DFT results

CuAgSe3 [C2/c]
functional: r²SCAN
calculated band gap: 0.00 eV

CdZn3Se4 [P-43m]
functional: DD-RSH-CAM with spin-orbit coupling
calculated band gap: 2.61 eV
observed: CdZn3Se4 (alloy, F-43m): band gap 2.46 eV (film, 15 K, photoluminescence)

Zn2HgMgS4 [I-42m]
functional: r2SCAN+rVV10
calculated band gap: 2.06 eV

orthorhombic CeSrO3
functional: HSE06
calculated band gap: 4.22 eV